First-principles data

When AgMnPdO4 (space group Imma) is calculated with r2SCAN, the Néel transition temperature is 67 K, the mean-field estimate of the ordering temperature is 172 K, the Curie–Weiss θ is -156 K, the magnon band width is 26 meV, the fastest spin-wave speed is 9.5 km s⁻¹ and the minimum spin-wave velocity is 0.87 km s⁻¹.

When FeNb2S4 (space group P-3m1) is calculated with r2SCAN, the Néel transition temperature is 87 K, the mean-field estimate of the ordering temperature is 111 K, the Curie–Weiss θ is 79 K and the magnon band width is 23 meV.

We ran r2SCAN on HfNbMn (space group Imma) (remark: With all its spins parallel, the crystal lies 39 meV per spin above this order in r2SCAN, which is far less than in the model. So its spins don't follow the model, and none of these values can be relied on) and found that its Néel transition temperature is 361 K, its mean-field estimate of the ordering temperature is 507 K, its Curie–Weiss θ is -333 K, its magnon band width is 117 meV, its fastest spin-wave speed is 49 km s⁻¹ and its minimum spin-wave velocity is 38 km s⁻¹.

We ran r2SCAN on brownmillerite Sr2MnGaO5 and found that its Néel transition temperature is 147 K, its mean-field estimate of the ordering temperature is 228 K, its Curie–Weiss θ is -224 K, its magnon band width is 33 meV and its fastest spin-wave speed is 14 km s⁻¹.

We ran r2SCAN on V2CSe2 (space group R-3m) (remark: The state that began with all its spins parallel has lost its moments, and lies 0.8 meV per spin above this order in r2SCAN+rVV10, which is far less than parallel spins do in the model. So its spins don't follow the model, and none of these values can be relied on) and found that its Néel transition temperature is 36 K, its mean-field estimate of the ordering temperature is 58 K, its Curie–Weiss θ is -85 K, its magnon band width is 161 meV and its fastest spin-wave speed is 100 km s⁻¹.

We ran r2SCAN on CsTc2F11 (space group Ibam) and found that its Néel transition temperature is 5.3 K.

When Ca2Mn2O5 (space group Pbam) is calculated with r2SCAN, the Néel transition temperature is 350 K, the magnon band width is 77 meV and the minimum spin-wave velocity is 17 km s⁻¹. Experiment gives Ca2Mn2O5 (Pbam) a Néel temperature of 350 K.

We ran r2SCAN on TaV2Ga (space group P4/mmm) (remark: The state that began with all its spins parallel has lost its moments, and lies 76 meV per spin above this order in r2SCAN, which is far less than parallel spins do in the model. So its spins don't follow the model, and none of these values can be relied on) and found that its Néel transition temperature is 800 K.

When La2MgCo2 (space group Immm) is calculated with r2SCAN, the Néel transition temperature is 193 K, the magnon band width is 578 meV, the fastest spin-wave speed is 100 km s⁻¹ and the minimum spin-wave velocity is 58 km s⁻¹.

When gamma-CuMoO4 (space group P-1) is calculated with r2SCAN, the Néel transition temperature is 14 K, the mean-field estimate of the ordering temperature is 169 K and the Curie–Weiss θ is -109 K. Experiment gives CuMoO4 (P-1) a Néel temperature of 1.75 K (roughly, by heat capacity, on a polycrystal).

We ran r2SCAN on MgPdF4 (space group Cmmm) and found that its Néel transition temperature is 18 K.

When EuPd (space group Cmcm) is calculated with r²SCAN+U, the Néel transition temperature is 73 K, the mean-field estimate of the ordering temperature is 89 K, the Curie–Weiss θ is -33 K, the magnon band width is 10 meV and the fastest spin-wave speed is 3.7 km s⁻¹.

We ran r2SCAN on Zr2Cr2Si2C (space group C2/m) (remark: The state that began with all its spins parallel has moments of quite other sizes, and lies 70 meV per spin above this order in r2SCAN, which is far less than in the model. So its spins don't follow the model, and none of these values can be relied on) and found that its Néel transition temperature is 351 K and its magnon band width is 372 meV.

When ZrAgAu (space group P21/m) is calculated with r2SCAN, the Néel transition temperature is 69 K.

We ran r2SCAN on SrMnSn (space group P4/nmm) and found that its Néel transition temperature is 198 K, its mean-field estimate of the ordering temperature is 549 K, its magnon band width is 63 meV, its fastest spin-wave speed is 18 km s⁻¹ and its minimum spin-wave velocity is 8.9 km s⁻¹.

When Ti2Fe2Rh2InAl (space group P-4m2) is calculated with r2SCAN, the Néel transition temperature is 542 K, the mean-field estimate of the ordering temperature is 647 K, the Curie–Weiss θ is -249 K, the magnon band width is 257 meV and the fastest spin-wave speed is 64 km s⁻¹.

When Sc2Mg2Ti (space group I4/mmm) is calculated with r2SCAN (remark: The state that began with all its spins parallel has lost its moments, and lies 107 meV per spin above this order in r2SCAN, which is far less than parallel spins do in the model. So its spins don't follow the model, and none of these values can be relied on), the Néel transition temperature is 319 K.

When BaYFe2O5 (space group Pmma) is calculated with r2SCAN, the Néel transition temperature is 352 K, the mean-field estimate of the ordering temperature is 598 K, the Curie–Weiss θ is -535 K, the magnon band width is 81 meV, the fastest spin-wave speed is 32 km s⁻¹ and the minimum spin-wave velocity is 7.2 km s⁻¹. In experiments on BaYFe2O5 (phase not stated), the Néel temperature is 430 K (approximate).

We ran r²SCAN+U+rVV10 on AgBiMnCl6 (space group P-31c) and found that its Néel transition temperature is 1.2 K.

When Li2NiMn2TiO8 (space group C2/m) is calculated with r2SCAN, the Néel transition temperature is 70 K, the mean-field estimate of the ordering temperature is 149 K, the Curie–Weiss θ is -74 K, the magnon band width is 41 meV, the fastest spin-wave speed is 3.1 km s⁻¹ and the minimum spin-wave velocity is 1.2 km s⁻¹.

We ran r2SCAN on TaCoRu2 (space group P4/mmm) (remark: With all its spins parallel, the crystal lies 26 meV per spin above this order in r2SCAN, which is far less than in the model. So its spins don't follow the model, and none of these values can be relied on) and found that its Néel transition temperature is 324 K, its mean-field estimate of the ordering temperature is 422 K, its Curie–Weiss θ is 4.1 K, its fastest spin-wave speed is 64 km s⁻¹ and its minimum spin-wave velocity is 51 km s⁻¹.

We ran r2SCAN on VCrB4 (space group P6/mmm) and found that its Néel transition temperature is 378 K.

When K2FeO3 (space group C2/c) is calculated with r2SCAN, the Néel transition temperature is 60 K, the mean-field estimate of the ordering temperature is 378 K, the Curie–Weiss θ is -387 K, the magnon band width is 50 meV and the fastest spin-wave speed is 20 km s⁻¹.

We ran r²SCAN+U on SrZnCr(PO4)2 (space group P-1) and found that its Néel transition temperature is 6.4 K.

When 4H-BaMnO3 is calculated with r2SCAN, the Néel transition temperature is 182 K, the mean-field estimate of the ordering temperature is 298 K, the Curie–Weiss θ is -319 K, the magnon band width is 53 meV and the fastest spin-wave speed is 17 km s⁻¹. Measurements on BaMnO3 (9H, R-3m) find a Néel temperature of 350 K (approximate).

When ZrFeAs (space group Pnma) is calculated with r2SCAN, the Néel transition temperature is 553 K and the minimum spin-wave velocity is 17 km s⁻¹.

We ran r2SCAN on Sc10Sn3As3 (space group P-62m) and found that its Néel transition temperature is 43 K and its magnon band width is 233 meV.

We ran r2SCAN on VCrIr6 (space group P-6m2) and found that its Néel transition temperature is 201 K, its mean-field estimate of the ordering temperature is 289 K, its magnon band width is 233 meV and its fastest spin-wave speed is 25 km s⁻¹.

We ran r2SCAN on La3YCu2O8 (space group P4mm) and found that its Néel transition temperature is 157 K.

When half-Heusler TiNiSb is calculated with r2SCAN, the Néel transition temperature is 65 K, the mean-field estimate of the ordering temperature is 82 K, the Curie–Weiss θ is -20 K and the fastest spin-wave speed is 48 km s⁻¹.

When V2Se9 (space group C2/c) is calculated with r2SCAN, the Néel transition temperature is 33 K, the magnon band width is 113 meV and the minimum spin-wave velocity is 14 km s⁻¹.

When EuPd3 (space group Pm-3m) is calculated with r²SCAN+U, the Néel transition temperature is 14 K, the mean-field estimate of the ordering temperature is 24 K, the Curie–Weiss θ is 9.1 K and the magnon band width is 4.1 meV.